Calculated properties

FeB-type YNi in Pnma by DFT-r2SCAN -> volume 20.1 Å³ per atom [measured: volume 20.34 Å³/atom (diffraction)]
Sc2Zr3Ir3Cu2Sn2Sb3 in Imm2 by r²SCANh -> volume 20.6 Å³ per atom